WHgRa₂O₆ (Fm3̄m)
functional: r²SCANh
volume: 15.5 Å³/atom

MgLu₂S₄ thiospinel
functional: r²SCAN
volume: 23.5 Å³/atom
experimental value: volume 23.44 Å³/atom (diffraction)

Cu₃LiO₃ (P4/mmm)
functional: r²SCAN
volume: 9.8 Å³/atom

FeK₃O₅ (I4/mcm)
functional: r²SCAN+U
volume: 16.9 Å³/atom